Within DFT (PBEsol), tetragonal ZrSiGe2 [P-4m2, tetragonal] is found to have a volume of 24 Å³/atom.

Within DFT (PBE), In2AlBC2 [P-6m2] (at 2 GPa) is found to have a volume of 15 Å³/atom.

Within MACE-MPA-0 (machine-learned potential), W2Mo5 [C2/m] (at 7.5 GPa) is found to have a volume of 15 Å³/atom.

Within PET-OMat-S (machine-learned potential), tetragonal Fe9Ga2Al [I4/mmm, tetragonal] is found to have a volume of 12 Å³/atom.

Within PET-OMAD-S (machine-learned potential), ZrNiCu [P-62m] (-1.5% uniaxial strain along [1-100]) is found to have a volume of 14 Å³/atom.

rhombohedral GaLaO3 [R-3c] was studied in PET-MAD-S 1.6+D3(BJ) (machine-learned potential), where its volume equals 12 Å³/atom. As measured, it has a volume of 11.91 Å³/atom (diffraction).

Within GFN1-xTB (tight binding), wurtzite InN [P63mc] (-1.2% biaxial strain in the (0001) plane) is found to have a volume of 17 Å³/atom. As measured, unstrained InN (P63mc) has a volume of 15.39 Å³/atom (diffraction).

Within PET-OMat-S (machine-learned potential), trigonal In3PAs2 [P3m1, trigonal] is found to have a volume of 29 Å³/atom.

Within MACE-MPA-0 (machine-learned potential), orthorhombic CoAgCu [Imm2, orthorhombic] (under 1.5 GPa pressure) is found to have a volume of 14 Å³/atom.

Within PET-OMat-S (machine-learned potential), cubic Rb2AgMnF6 [Fm-3m, cubic] (+0.8% strain applied along the [111] axis) is found to have a volume of 17 Å³/atom.

Within MACE-MPA-0+D3(BJ) (machine-learned potential), orthorhombic Sc3TaO7 [C222_1, orthorhombic] (-0.8% (010) biaxial strain) is found to have a volume of 12 Å³/atom.

rhombohedral Li8WO6 [R-3, rhombohedral] was studied in DFT (PBEsol), where its volume equals 8 Å³/atom.